Ca2MgSe3 (space group Immm) by PET-MAD-S 1.6 (machine-learned potential) (remark: without LO-TO splitting) -> highest Γ-point phonon frequency 227 1/cm
RuCu2Al3 (space group P-3m1) by HSE06 (remark: without LO-TO splitting) -> highest Γ-point phonon frequency 328 1/cm
MnFe2Pt (space group R-3m), on the lattice of MnFe2Ni by PBEsol (remark: without LO-TO splitting) -> highest Γ-point phonon frequency 369 1/cm
PtSeTe (space group P-3m1) by rVV10 (remark: without LO-TO splitting) -> highest Γ-point phonon frequency 189 1/cm
Cu2CdSnSSe3 (space group Cm) by PBEsol (remark: without LO-TO splitting) -> highest Γ-point phonon frequency 305 1/cm
SrCaAgBi (space group F-43m) by LDA (remark: without LO-TO splitting) -> highest Γ-point phonon frequency 151 1/cm
aurous bromide (space group Cmme) by rVV10 (remark: without LO-TO splitting) -> highest Γ-point phonon frequency 219 1/cm
Ti3MoRu2 (space group Cmmm) by PBEsol (remark: without LO-TO splitting) -> highest Γ-point phonon frequency 287 1/cm
InGaBAlP4 (space group Pm), -1.2% uniaxial strain parallel to [001] by MACE-MPA-0 (machine-learned potential) (remark: without LO-TO splitting) -> highest Γ-point phonon frequency 510 1/cm
beta-dialuminium titanium pentaoxide (space group Cmcm), +1.2% uniaxial strain parallel to [010] by PBEsol (remark: without LO-TO splitting) -> highest Γ-point phonon frequency 859 1/cm
BaTiIrIn (space group F-43m) by PBEsol (remark: without LO-TO splitting) -> highest Γ-point phonon frequency 169 1/cm
KInO2 (space group P63/mmc), biaxially strained by +2% in the (11-20) plane, cell otherwise fixed by r2SCAN (remark: without LO-TO splitting) -> highest Γ-point phonon frequency 497 1/cm
SrMgBiH (space group P4/nmm) by r2SCAN (remark: without LO-TO splitting) -> highest Γ-point phonon frequency 787 1/cm
silicon monophosphide (space group R-3m), at a pressure of 3 GPa by PBEsol+D3(BJ) (remark: without LO-TO splitting) -> highest Γ-point phonon frequency 565 1/cm; vs experiment: SiP (Cmc21) at ambient pressure: highest zone-centre phonon = 554 cm⁻¹ (polarised Raman)
In4Se3S (space group R3m), +1% biaxial strain in the (0001) plane by r2SCAN+D3(BJ) (remark: without LO-TO splitting) -> highest Γ-point phonon frequency 260 1/cm
BaCaSr4In2O2 (space group I4/mmm), [001], [100] shear strain component = +2.25% by PBEsol (remark: without LO-TO splitting) -> highest Γ-point phonon frequency 302 1/cm
CrB-type niobium monoboride, [001], [010] shear strain component = +1.5% by PET-OMAD-S (machine-learned potential) (remark: without LO-TO splitting) -> highest Γ-point phonon frequency 593 1/cm
Mn4Pd3Fe (space group P4/mmm) by r2SCAN (remark: without LO-TO splitting) -> highest Γ-point phonon frequency 255 1/cm
divanadium trisulfide (space group R-3c) by PBEsol (remark: without LO-TO splitting) -> highest Γ-point phonon frequency 442 1/cm
InSbSe3 (space group Cmc21), +3% strain along [100], no Poisson relaxation by MACE-MPA-0+D3(BJ) (machine-learned potential) (remark: without LO-TO splitting) -> highest Γ-point phonon frequency 203 1/cm
Fr2ZnF5 (space group P4/mmm), +2% strain along [110], no Poisson relaxation by PBEsol (remark: without LO-TO splitting) -> highest Γ-point phonon frequency 453 1/cm
In2GaAlAs3P (space group Cm), biaxially strained by +2% in the (001) plane, cell otherwise fixed by MACE-MPA-0+D3(BJ) (machine-learned potential) (remark: without LO-TO splitting) -> highest Γ-point phonon frequency 329 1/cm
PbWF6 (space group Fm-3m) by PET-MAD-S 1.6 (machine-learned potential) (remark: without LO-TO splitting) -> highest Γ-point phonon frequency 601 1/cm
TaNbMo2P4 (space group Pmm2) by PBEsol (remark: without LO-TO splitting) -> highest Γ-point phonon frequency 438 1/cm
Au2SnS3 (space group Cc) by PBEsol (remark: without LO-TO splitting) -> highest Γ-point phonon frequency 369 1/cm
BaRh2GaAs (space group I4mm), +0.5% equibiaxial strain in (100) by SevenNet-0 (machine-learned potential) (remark: without LO-TO splitting) -> highest Γ-point phonon frequency 224 1/cm
ZrPd2Ag (space group I4/mmm) by HSE06 (remark: without LO-TO splitting) -> highest Γ-point phonon frequency 187 1/cm
MgBe2Se3 (space group Cc) by r2SCAN (remark: without LO-TO splitting) -> highest Γ-point phonon frequency 508 1/cm
InGa4AlSb6 (space group P3m1), -4.5% uniaxial strain parallel to [11-20] by SOGGA (remark: without LO-TO splitting) -> highest Γ-point phonon frequency 329 1/cm
AgCuTl2S4 (space group I-42m), +3.6% equibiaxial strain in (001) by r2SCAN (remark: without LO-TO splitting) -> highest Γ-point phonon frequency 280 1/cm
Ca3GaO (space group Pm-3m), +1.6% equibiaxial strain in (001) by PBEsol (remark: doubtful: the k-mesh, or the interpolation on it, may be too coarse; without LO-TO splitting) -> highest Γ-point phonon frequency 330 1/cm
Sc3Cu2Zn (space group P4/mmm), -1% uniaxial strain parallel to [110] by r2SCAN (remark: without LO-TO splitting) -> highest Γ-point phonon frequency 238 1/cm